Mo2CoB2 in #71, biaxially strained by -0.5% in the (001) plane by PET-OMAD-S (machine-learned potential) -> energy difference ΔE with respect to the unstrained lattice 0.822 meV/atom, avg. in-plane stress (+ = tension) -2.646 GPa
BaAlGaSe4 in #40 by DFT-PBEsol -> average high-frequency dielectric constant 5.889, mean long-wavelength refractive index 2.427
Rb2K2BeAsP in R3m by DFT-PBEsol -> orientationally averaged effective hole mass (harmonic average) 1.674 m0, Hill-averaged shear modulus G_H 6.79 GPa, VRH Young's modulus 17.98 GPa, max. Γ phonon freq. (computed cell) 821.8 1/cm, energy of mixing ΔE_mix (reference states: Rb2K2BeAs2 and Rb2K2BeP2, both in space group R-3m) 0.464 meV/atom, Hill-averaged Poisson ratio 0.325
ordered AgGaS1.5Te0.5 in #5 by DFT-HSE06 -> atomic volume 23.8 Å3/atom
A15 Nb3Sn in #223, -0.8% uniaxial deformation along [001] by DFT-PBEsol -> density of states N(E) averaged over approximately E_F ± 0.2 eV 1.379 states/eV per atom, energy difference ΔE with respect to the unstrained lattice -0.772 meV/atom, uniaxial stress (tension positive) -0.477 GPa
CuCNSe in #186 by r2SCAN+D3(BJ) -> formation energy per atom 0.26 eV atom⁻¹
VNO2F6 in #65 by HSE06+D3(BJ) -> formation energy per atom -1.86 eV atom⁻¹
ZnSc2Zr in #123 by DFT-PBEsol -> C13 63.07 GPa, C33 105.3 GPa, C44 61.03 GPa, direction-averaged Drude plasma frequency 3.396 eV, in-plane Drude plasma frequency 3.594 eV, Drude plasma energy ħω_p along the c axis 2.960 eV
BaCN2 in #166 by TM -> atomic volume 20.2 Å3/atom
hexagonal LiO in P63/mmc, -0.8% biaxial strain in the (0001) plane by DFT (LDA) -> atomic volume 7.6 Å3/atom [observed: unstrained LiO (P63/mmc): volume = 8.47 Å³/atom (diffraction)]
Fe4Zn3GaAl4 in #44 by DFT-r2SCAN -> atomic volume 12.5 Å3/atom
KLiS in P4/nmm by DFT-PBEsol -> C33 45.96 GPa, C44 16.24 GPa, Hill-averaged Poisson ratio 0.240, longitudinal sound speed in the polycrystalline material 5.221 km s⁻¹, aggregate shear-wave velocity V_S 3.052 km s⁻¹, elastic Debye temperature θ_D 365.1 K
BeZn3S2Se2 in #160 by DFT-r2SCAN (remark: without LO-TO splitting) -> highest-frequency Γ mode without LO–TO splitting 581 1/cm
TeO3 in #182 by DFT-PBEsol -> lowest optical phonon frequency at Γ (imaginary shown as negative) 185.9 1/cm, orientation-averaged phonon thermal conductivity at 300 K 33.62 W/m-K, κ_L perpendicular to c at 300 K 23.75 W/m-K, lattice contribution to the c-axis thermal conductivity at 300 K 53.35 W/m-K, Tr(κ_L)/3 at 300 K with zero isotopic mass variance 34.82 W/m-K
Sn3Ge3S2Se2Te2 in #8 by SG4 -> formation energy per atom -0.27 eV atom⁻¹
SrNiSnGe2 in #107 by BEEF-vdW -> density of states N(E) averaged over approximately E_F ± 0.2 eV 0.425 states/eV per atom
D03 Fe3Ge, -1.2% uniaxial deformation along [111] by r2SCAN+rVV10 -> density of states N(E) averaged over approximately E_F ± 0.2 eV 0.748 states/eV per atom, average Fermi velocity 3.716 10⁵ m/s, spin polarisation of the electronic states near the Fermi level -48.41 %, maximum spin magnetic moment on a single atom 2.691 Bohr magnetons, energy difference ΔE with respect to the unstrained lattice 1.245 meV/atom, uniaxial stress (tension positive) -3.064 GPa [observed: unstrained Fe3Ge (Pm-3m): ordered moment = 2.2 μB (for Fe, by magnetisation measurements)]
ordered Mg0.5Cd0.5SiSb2 in #82 by AM05 -> atomic volume 30.1 Å3/atom
KGeNO in #59 by DFT-HSE06 -> atomic volume 12.4 Å3/atom
MnAl4 in #229, in the MnGa4 lattice by DFT-HSE06 -> density of states N(E) averaged over approximately E_F ± 0.4 eV 0.230 states/eV per atom, max. Γ phonon freq. (computed cell) 425.6 1/cm, maximum spin magnetic moment on a single atom 2.790 Bohr magnetons
Ga4AlP2N2Sb in #44 by DFT-PBEsol (remark: doubtful: the cell and its end members may not have kept one structure) -> energy of mixing ΔE_mix (reference states: Ga4AlP4Sb and Ga4AlN4Sb, both in space group Imm2) 63.34 meV/atom
AlAsO4 in #141 by r2SCAN+D3(BJ) -> average high-frequency dielectric constant 3.466, mean long-wavelength refractive index 1.862, linear birefringence (e-ray index minus o-ray index) 0.171 [observed: AlAsO4 (trigonal, P3121): refractive index = 1.596 (at 589.6 nm)]
MgAl2Te4 in #125 by MS2 (remark: doubtful: it includes the strain energy of another functional's geometry) -> formation energy per atom -0.49 eV atom⁻¹
Sc2GeO5 in #36, in the Sc2SiO5 lattice by TM -> calculated lowest direct band-gap energy E_dir 3.908 eV